Simulation summary

HSE06 predicts that monoclinic Cu2HgSiTeS3 (space group Cm, No. 8) has a calculated smallest direct band-gap energy Eg,dir of 1.34 eV, a calculated SOC-corrected band gap of 1.24 eV, a mass density of 5.58 g cm⁻³ and an E_hull (compound itself excluded from the hull) of 82 meV per atom.
HSE06 predicts that triclinic ordered Sr0.5Ca0.5SO4 (space group P-1, No. 2) has an E_f of -2.31 eV/atom.
r²SCAN gives CaLaYHfCON2 (space group P4/nmm) a magnetic moment of 0.00 μB/atom.
spin-polarised G0W0@r2SCAN (with r2SCAN+U's spin-orbit coupling added) predicts that tetragonal MgNiO2 (space group P4/mmm, No. 123) (start: r²SCAN) has a QP gap Eg (G0W0/r2SCAN, with spin-orbit interaction) of 4.10 eV, a splitting between majority- and minority-spin CBMs in r²SCAN-based G0W0 with spin-orbit interaction of 0.00 eV and an onset of unoccupied d states measured from the conduction band bottom (G0W0+SOC, r2SCAN starting point) of 0.00 eV.
r2SCAN+rVV10 gives rhombohedral Na6Ba2SrTe6 (space group R-3, No. 148) a shear modulus μ of 15 GPa and a Young's modulus of elasticity of 37 GPa.
r²SCAN predicts that Sr3V2O8 (space group R-3m) has an E_f of -3.12 eV/atom.
PBEsol gives orthorhombic YBC (space group Cmcm, No. 63) a volume of 12.6 Å3/atom.
As measured, Ta2O5 (Amm2) has a band gap of 4.0 eV (powder, diffuse reflectance). As measured, Ta2O5 (phase not stated) has a band gap of 3.9 eV. HSE06 gives tetragonal Ta2O5 (space group I-4m2, No. 119) a calculated smallest direct band-gap energy Eg,dir of 2.06 eV and a calculated SOC-corrected band gap of 0.91 eV.
PBEsol predicts that a (114)-oriented surface of tetragonal Pt5Cu (space group I4/mmm, No. 139) has an E_surf of 1.96 J m⁻².
HSE06 predicts that orthorhombic MgAs (space group Pbca, No. 61) has a calculated smallest direct band-gap energy Eg,dir of 1.76 eV and a calculated SOC-corrected band gap of 1.59 eV.
r²SCAN predicts that tetragonal CuPd6PtS8 (space group P-4, No. 81) has a volume of 17.2 Å3/atom.
PBEsol gives a (001)-oriented surface of tetragonal TbFeSi (space group P4/nmm, No. 129) (no spin) an electron work function of 2.75 eV.
r²SCAN gives cubic Cs2CaCdCl6 (space group Fm-3m, No. 225) a clamped-ion permittivity ε∞ computed with the r2SCAN functional of 2.86.
r2SCAN+U+rVV10 gives monoclinic ordered W0.5Mo0.5O3 (space group P2_1, No. 4) a calculated band-gap energy of 2.36 eV.
r²SCAN predicts that cubic Y4AgHg3 (space group Im-3m, No. 229) has a mass density of 8.84 g cm⁻³, an E_hull (compound itself excluded from the hull) of -1 meV per atom, a cohesive energy of 3.13 eV/atom and a D(EF) of 0.53 per eV per atom.
the study of a defect (r2SCAN, against HSE06's band edges, with one trapped carrier's self-interaction removed) predicts that interstitial Cl in YIn2SbO7 (space group Cmcm) has a mid-gap defect formation energy in the most favourable chemical-potential limit of 5.20 eV and an interstitial incorporation energy of chlorine from its elemental phase, with the Fermi level at the centre of the band gap of 4.00 eV.
r2SCAN+rVV10 gives orthorhombic RbKBaSiTe4 (space group I222, No. 23) a magnetic moment of 0.00 μB/atom.
r²SCAN predicts that the (210) surface of Ti5Ru8Ge3 (space group Pm-3m) (remark: may be polar) has an E_surf of 2.75 J m⁻².
r²SCAN predicts that the (104) surface of W2SiB2 (space group Pmmn) has an electron work function of 4.68 eV.
r2SCANh predicts that triclinic Zn23GeMo8N32 (space group P1, No. 1) (no spin) has a volume of 12.2 Å3/atom.
r2SCANh gives trigonal PbPa2O6 (space group P-31m, No. 162) a magnetic moment of 0.00 μB/atom.
r2SCAN+rVV10 predicts that monoclinic Nd2As3Se2 (space group C2/m, No. 12) has an average surface energy γ_avg of the Wulff particle of 0.69 J m⁻², a dominant facet family's share of the equilibrium crystal shape (ECS) area of 31 %, a particle flatness (Wulff model) of 1.32, an elongation of the equilibrium morphology of 1.01, a degree of sphericity of the equilibrium crystal habit of 0.88 and a formation energy of a 5-nanometer particle of -1.252 eV/atom.
derived from a search for surface states (r2SCAN) gives monoclinic ordered In0.5Al0.5P (space group Cm, No. 8) (remark: may differ on a face or cut of like energy) a surface band gap as a percentage of the bulk gap at the semi-local level of 93 %.
r2SCAN+rVV10 predicts that AgS2 (space group P-1) has a magnetic moment of 0.00 μB/atom.